When a substitutional Sr impurity at the Rb site (site 3 of 3) in Rb3KZn2Ge2 [Pm, monoclinic] (1/12 substitution) is calculated with r2SCAN meta-GGA, the computed gap between filled and empty levels is 0.000 eV. We ran r2SCAN meta-GGA on thallium trichlorostannate [R3c, rhombohedral] (remark: doubtful: it relaxed to a cell whose proportions differ from the given one's by over 8%) and found that its computed widest gap near the Fermi level is 3.659 eV and its computed gap between filled and empty levels is 3.659 eV. When a substitutional Ge impurity at the Al site (site 2 of 3) in InGaAl3N5 [Cm, monoclinic] (1/9 substitution) is calculated with r2SCAN meta-GGA, the substitution energy is 4.29 eV. When a substitutional Ce impurity at the Th site in CaLa2ThN4 [I4/mmm, tetragonal] (1/4 substitution) is calculated with r2SCAN+rVV10+SOC, the substitution energy is 0.58 eV. We ran DFT-LDA on NbMoWPt2Si6 [Cm, monoclinic] and found that its density of states within about 0.4 eV of the Fermi level is 0.475 states/eV per atom. When Co3NiCu2 (11-20) [P-6m2, hexagonal] (film thickness 7.4 Å) is calculated with GGA-PBEsol, the work function is 4.50 eV. When a substitutional Hf impurity at the vanadium site in m-lanthanum orthovanadate (1/4 substitution) is calculated with HSE06 hybrid DFT, the lattice constant a is 6.870 Å, the lattice constant b is 7.315 Å, the lattice constant c is 8.309 Å, the mean distance from the doped site to its 4 nearest neighbours is 1.984 Å and the change in volume per atom is 3.439 %. When Cu4Ge2S2Te3Se [P1, triclinic] is calculated with DFT-LDA, the density of states within about 0.4 eV of the Fermi level is 0.336 states/eV per atom. We ran r2SCAN+SOC on Si substituting for As (next to 4 In) in In5Ga2P5As2 [Imm2] (1 in 4) (remark: doubtful: it includes the strain energy of another functional's geometry) and found that its substitution energy is 1.68 eV. We ran GGA-PBEsol on a neutral Rh-on-Sc antisite in ScRh2NiB [P4/mmm] (30-atom cell) and found that its density of states within about 0.4 eV of the Fermi level is 0.545 states/eV per atom, its spin polarisation near the Fermi level is -23.16 %, its net spin moment of the cell is 3.462 μB and its largest spin moment on one atom is 1.530 μB. We ran HSE06 hybrid DFT on a substitutional Ir impurity at the Hf site in Th3P4-type trihafnium tetranitride (1/12 substitution) (remark: doubtful) and found that its computed widest gap near the Fermi level is 0.723 eV. In the lab, undoped Hf3N4 (I-43d) shows a band gap of 2.05 eV (soft X-ray absorption and emission spectroscopy). When Co4NiAl5 [P4/mmm] is calculated with r2SCAN meta-GGA, the volume is 11.4 Å³ per atom. We ran GGA-PBEsol on As substituting for S in CuAu-ordered CuInS2 [P-4m2] (1 in 16) and found that its substitution energy is 1.38 eV. We ran r2SCAN meta-GGA on Cs2CuBrCl6 (100) [I4/mmm, tetragonal] (film thickness 11.2 Å) and found that its ionization energy is 6.86 eV. We ran r2SCAN meta-GGA on Y3MnAl3Si2 [P-62m, hexagonal] (remark: not the ground state) and found that its density of states within about 0.2 eV of the Fermi level is 0.430 states/eV per atom, its spin polarisation near the Fermi level is -20.77 % and its largest spin moment on one atom is 2.881 μB. When CsRbMgI4 [I4mm, tetragonal] is calculated with GGA-PBEsol, the computed band gap is 2.68 eV.